Calculated properties

r²SCAN+rVV10 run on TaVO₄ in Pnc2 (remark: the magnetic order is undecided) finished: net spin moment = 0.33 Bohr magnetons per atom
r²SCAN+U run on Mg₄Co₂GeO₈ in P3m1 finished: formation energy per atom = -2.35 eV per atom
r2SCAN meta-GGA run on BiThO2F3 in P21/m finished: cell volume per atom = 16.1 Å³/atom
r²SCANh run on Na2MnIn in F-43m finished: cell volume per atom = 23.4 Å³/atom
PBE linear response, Monte Carlo run on eta-trimanganese dinitride, transition: Néel finished: antiferromagnetic ordering temperature T_N from linear-response exchange parameters = 1119 K [measured: Néel temperature 927 K]
r²SCAN+D4 run on lutetium trihydroxide (Lu(OH)₃) in Cc finished: cell volume per atom = 9.3 Å³/atom
r2SCAN meta-GGA run on YbCoC₂ in Amm2 finished: density = 9.09 g cm⁻³, energy above the convex hull of competing phases = -49 meV/atom, cohesive energy per atom = 5.77 eV per atom, electronic density of states at the Fermi level N(EF) = 0.44 per eV per atom
r²SCAN+rVV10 run on TlFeO₃ in P6₃/mmc finished: net spin moment = 0.00 Bohr magnetons per atom
r2SCAN meta-GGA run on Ta₄W₅Sn in R3̄m finished: density = 17.10 g cm⁻³, cohesive energy per atom = 7.51 eV per atom, electronic density of states at the Fermi level N(EF) = 0.34 per eV per atom
r²SCAN+rVV10 run on Li₂HgSI₂ in Cmc2₁ finished: cell volume per atom = 29.3 Å³/atom
r2SCAN meta-GGA run on CsCl-type thallium monobromide finished: density = 7.39 g cm⁻³, energy above the convex hull of competing phases = -179 meV/atom, cohesive energy per atom = 2.68 eV per atom [measured: density 7.5 g/cm³ (298 K), cohesive energy 2.4 eV per atom]
r2SCAN meta-GGA run on Ag₂SnTe₃ in Imm2 finished: net spin moment = 0.00 Bohr magnetons per atom
r²SCAN+rVV10 run on Ca7Sb3ON in Cmmm finished: formation energy per atom = -1.65 eV per atom
r2SCAN meta-GGA run on Os₂TiAl in Fm3̄m finished: formation energy per atom = -0.66 eV per atom
r²SCAN+U run on RbFeCr₂O₈ in C2/m finished: largest atomic magnetic moment = 3.99 μB, net magnetization = 0.00 T, energy by which FM order is favored over the best competing order = -7 meV per magnetic atom
G0W0 with the Bethe-Salpeter equation (from r²SCAN) run on Cs3Sr2Cl7 in I4/mmm finished: G0W0-BSE energy of the first direct exciton = 7.01 eV, calculated exciton binding energy included in the optical gap = 1.25 eV
RPBE run on Cu₂MnO₄ in Imma, compare: mixture finished: DFT-RPBE band gap energy Eg = 0.00 eV
r2SCAN meta-GGA run on NaLuW (NaLuW₂O₈) in P2 finished: formation energy per atom = -2.71 eV per atom
PBEsol+DMFT at 600 K with no U on the anions, paramagnetic run on Ca₂MgMn₂As₂O₂ in I4/mmm, double counting: following, kelvin: 600 finished: DMFT-calculated electronic gap of the paramagnet = 0.7 eV, largest screened local moment along one axis from paramagnetic DMFT = 4.4 μB, max. local √⟨m_z²⟩ (DMFT) = 4.50 μB
r2SCAN meta-GGA run on Li₂Sr₃Ni₇ in R3̄m, spin polarization neglected finished: density = 5.98 g cm⁻³, cohesive energy per atom = 3.35 eV per atom, electronic density of states at the Fermi level N(EF) = 0.571 per eV per atom
r2SCAN meta-GGA run on Mn2Rh4PtAlB2 in P4/mbm finished: energy by which FM order is favored over the best competing order = -54 meV per magnetic atom
r2SCAN meta-GGA run on Pd₇TlB in F4̄3m finished: bulk modulus B0 = 161 GPa
r2SCAN meta-GGA run on W2Co3Si in Cmcm finished: calculated bandgap energy = 0.00 eV
r²SCAN+rVV10 run on LiCu₃HfS₄ in R3m finished: density = 5.63 g cm⁻³, energy above the convex hull of competing phases = 77 meV/atom, cohesive energy per atom = 4.59 eV per atom, electronic density of states at the Fermi level N(EF) = 0.23 per eV per atom